Computed values

CAM-B3LYP predicts that tetragonal CaTiO3 perovskite has a computed smallest direct gap of 6.882 eV. When CaTiO3 (orthorhombic perovskite, Pnma) is measured, the smallest direct gap is 3.5 eV (Gamma-Gamma, approximate).
GW (G0W0 from HSE06) gives Na2Pt4SeS5 in Cm a computed smallest direct gap of 2.197 eV.
SCAN0 predicts that CdGeAs2 in I-42d (in the CdGeP2 lattice) has a computed smallest direct gap of 2.061 eV. Measurements on unstrained CdGeAs2 (I-42d) find a band gap of 0.57 eV.
DFT-PBEsol gives BaPb3O4 in P-62c a computed smallest direct gap of 2.005 eV.
hybrid DFT (HSE06) gives BaBe2ZnB2O6F2 in P-3 a computed smallest direct gap of 7.416 eV.
rVV10 gives SnPtS4 in P2/m a computed smallest direct gap of 1.087 eV.
GW (G0W0 from HSE06) predicts that CdGeI4 in C2/m has a computed smallest direct gap of 3.407 eV.
GLLB-SC gives Ba2CdS3 in P-3m1 a computed smallest direct gap of 3.751 eV.
GW (G0W0 from HSE06) gives Ba2BiTaO6 in C2/m (-0.75% uniaxial strain along [001]) a computed smallest direct gap of 3.887 eV and a median energy of the optical transitions of 8.355 eV. When Ba2BiTaO6 (R-3) is measured, the band gap is 3.2 eV (film, 40 nm, optical absorption).
r2SCAN+D3(BJ) predicts that C2H3AgClN in P21/m has a computed smallest direct gap of 3.444 eV.
hybrid DFT (HSE06) gives Al8P4As3Sb in P3m1 a computed smallest direct gap of 1.178 eV.
MVS gives Ba2LuScAu2Te6 in C2/m a computed smallest direct gap of 0.919 eV.